Calculated properties

Calculations on the (110) surface of Mo5Ir4Rh (space group P4/mmm) (7.7 Å film) with BEEF-vdW yield a work function Φ of 4.82 eV. Calculations on the (001) surface plane of GeO₄Ti (space group No. 14) (9.8 Å film) with PBEsol+U yield a calculated lowest direct bandgap of 2.443 eV. Calculations on a sheet of Hf3V2S10 (space group C2/m) (2 layers) with rVV10 yield an energy of cleavage of 0.41 J m⁻². Calculations on Fe_Ni (8-fold site) in Ni₄Ti₃ (space group No. 148) (1 in 16) with r2SCAN meta-GGA yield a density of states within about 0.4 eV of the Fermi energy of 0.770 states/eV per atom. With PET-OMat-S (machine-learned potential), we obtain for neutral Ru_Mg in GaMgNiRu (space group No. 47) (32-atom cell, from the pure elements) a formation energy E_f of 1.01 eV. Calculations on spinel Ag₂MoO₄ with DFT (PBEsol) yield a formation enthalpy of -1.16 eV/atom. In experiments on it, the formation enthalpy is -840.9 kJ/mol, or -1.245 eV per atom. With PET-MAD-S 1.6 (machine-learned potential), we obtain for the (100) surface of Pd6CuAs (space group I4/mmm) (6.1 Å film) a surface energy γ of 1.37 J m⁻². With r2SCAN meta-GGA, we obtain for MnFeNi6 (space group P4/mmm) a density of states within about 0.4 eV of the Fermi energy of 0.532 states/eV per atom, a DOS spin polarization near EF of -40.62 %, a G_VRH of 107.2 GPa, a Young's modulus (Voigt–Reuss–Hill average) of 273.1 GPa, an elastic stiffness coefficient c11 of 288.4 GPa and an elastic stiffness coefficient c12 of 159.3 GPa.